Computed values

1. eta-TiNi3 in P6_3/mmc, hexagonal: SevenNet-l3i5 (machine-learned potential) V/N 12 Å3/atom; vs experiment: volume 11.67 Å³/atom (diffraction)